Computed values

Calculations on Co<sub>2</sub>PtNiSi<sub>4</sub> (Pm, #6) (at 6 GPa) with TPSS yield an electronic density of states near the Fermi level (within about 0.2 eV) of 0.287 states/eV per atom. Experiment gives GeO2 (P42/mnm) a volume of 9.23 Å³/atom (diffraction). Calculations on beta-quartz germanium(IV) oxide (P6<sub>2</sub>22, #180) with DFT (PBEsol) yield a mean atomic volume of 16.7 Å3/atom. With GFN1-xTB (tight binding), we obtain for GeSi<sub>3</sub> (P3m1, #156) (uniaxial [0001] strain of +1.6%) a lowest optical phonon frequency at Γ (imaginary shown as negative) of 79.98 cm^-1. With DFT (PBE), we obtain for ZnLiAl (P4mm) a formation energy of 0.00 eV atom⁻¹. With DFT (PBEsol), we obtain for Ba<sub>2</sub>SrTi<sub>3</sub>O<sub>9</sub> (Amm2, #38) a mean atomic volume of 12.4 Å3/atom. With MACE-MPA-0 (machine-learned potential), we obtain for strontium boride (Pm-3m, #221) (in the LaB<sub>6</sub> lattice) a shear modulus (VRH average) of 90.54 GPa, an aggregate Young's modulus Y (VRH) of 228.9 GPa, a C11 of 366.0 GPa, a C12 of 59.44 GPa and a C44 of 62.73 GPa. When CaMgSi (Pnma) is measured, the band gap is 0.26 eV (photoemission). Calculations on CaMgSi (Pnma) with HSE06 hybrid DFT yield a calculated smallest direct gap of 0.276 eV. In experiments on MgNiFe4O8 (alloy, Fd-3m), the saturation moment per atom is 0.2132 μB (nanostructure, 5 K, SQUID saturation magnetization). Calculations on MgNiFe₄O₈ (R3m, rhombohedral) (-2.4% biaxial strain in (0001), no Poisson relaxation) with r2SCAN meta-GGA (remark: not the ground state) yield a magnetization M of 1.57 Bohr magnetons per atom. With PET-OMat-S (machine-learned potential), we obtain for tetragonal strontium magnesium tungstate ((001)-plane biaxial strain: +1%) a mean atomic volume of 13.0 Å3/atom. With vdW-DF-cx, we obtain for Sc<sub>2</sub>GaAlN<sub>4</sub> (P4/mmm, #123) a C33 of 359.1 GPa, a C44 of 167.9 GPa, a Poisson's ratio (Hill) of 0.196, a longitudinal wave velocity of the polycrystalline aggregate of 9.266 km s⁻¹, a polycrystalline shear wave velocity of 5.699 km s⁻¹ and a Θ<sub>D</sub> (elastic) of 859.1 K. With vdW-DF-C09, we obtain for Sn3GeO8 (Immm) (+1% biaxial strain in the (100) plane) a m<sub>h</sub>* (harmonic average over directions) of 1.418 m_0. With PBEsol+D3, we obtain for K<sub>2</sub>CaC<sub>2</sub>O<sub>6</sub> (R-3m, #166) ((0001)-plane biaxial strain: -1.5%) a m<sub>h</sub>* (harmonic average over directions) of 2.086 m_0. Measurements on HgSe (F-43m) find a highest zone-centre phonon of 133 cm⁻¹ (90 K, Raman scattering). Calculations on zinc-blende HgSe (F-43m) with r2SCAN meta-GGA (remark: without LO-TO splitting) yield a top zone-centre optical mode of 116 cm^-1. With r2SCAN meta-GGA, we obtain for Ga<sub>2</sub>TeSe (P3m1, #156) a m<sub>h</sub>* (harmonic average over directions) of 0.252 m_0. With DFT-LDA, we obtain for silicon(IV) oxide (I4<sub>1</sub>/amd, #141) a m<sub>h</sub>* (harmonic average over directions) of 2.432 m_0. Calculations on B<sub>3</sub>Bi<sub>3</sub>N<sub>8</sub> (P-6, #174) with DFT (PBEsol) yield a density of 7.949 g/cm^3, a mean NN distance of 1.734 Å, a cell length a of 7.751 Å, a c lattice constant of 3.097 Å and an average of the 4 shortest interatomic distances from the Bi site of 2.159 Å.